Computed values

- magnesium orthostannate (Mg2SnO4) in C2/m: PBEsol volume 13 Å^3/atom
- AgZnIn in F-43m: HSE06 (remark: without LO-TO splitting) top zone-centre optical mode 145 cm⁻¹
- K2NaBi in P63/mmc, -3% biaxial strain in the (0001) plane, other dimensions held: MACE-MPA-0 (machine-learned potential) (remark: without LO-TO splitting) top zone-centre optical mode 154 cm⁻¹
- YTi2Rh3 in P4/mmm: LDA (remark: doubtful) density of electronic states g(E) within roughly 0.2 eV on either side of the Fermi level 0.769 states/eV per atom
- Pb2Ge7Si in Imm2: PET-OMAD-S (machine-learned potential) volume 26 Å^3/atom
- K2InBiCl6 in R3: DD-r²SCANH computed minimum direct energy gap 4.176 eV
- GaAl3As3Sb in Cm: HSE06 heat of formation -0.5 eV atom⁻¹
- CdZn2STe2 in I-4m2, +3% strain along the [001] axis, no transverse cell relaxation: MACE-MPA-0 (machine-learned potential) total energy per atom referenced to zero strain 4.861 meV per atom, stress along the uniaxial loading direction (positive for tension) 1.809 GPa
- Mg2BiS in R-3m: r²SCAN+rVV10 density of electronic states g(E) within roughly 0.2 eV on either side of the Fermi level 0.212 states/eV per atom, average electron speed at the Fermi level 9.321 10⁵ m/s
- GaAl2P2N in Imm2: PBEsol (remark: without LO-TO splitting) top zone-centre optical mode 527 cm⁻¹
- thortveitite-type indium disilicate: HSE06+BSE refractive index at λ = 589 nm from the Bethe–Salpeter equation 1.885
- Pt5Al3 in Cmmm: r2SCAN heat of formation -1.0 eV atom⁻¹ [experiment: Pt5Al3 (Pbam): formation enthalpy -704 kJ/mol (quoted from the de Boer and Pretorius compilations)]
- CuSi2P3 in Imm2, -2% isotropic strain within the (100) plane: PBEsol (remark: without LO-TO splitting) top zone-centre optical mode 537 cm⁻¹
- In3GaSe2S2 in Cm: LDA volume 23 Å^3/atom
- TaNbCr4 in F-43m: HSE06 density of electronic states g(E) within roughly 0.2 eV on either side of the Fermi level 0.559 states/eV per atom, Hill shear modulus 46.64 GPa, E_Hill 132.3 GPa, elastic modulus C11 294.0 GPa, elastic modulus C12 256.6 GPa, elastic modulus C44 84.42 GPa
- RbKNaP in P63mc: r²SCAN0 computed minimum direct energy gap 1.732 eV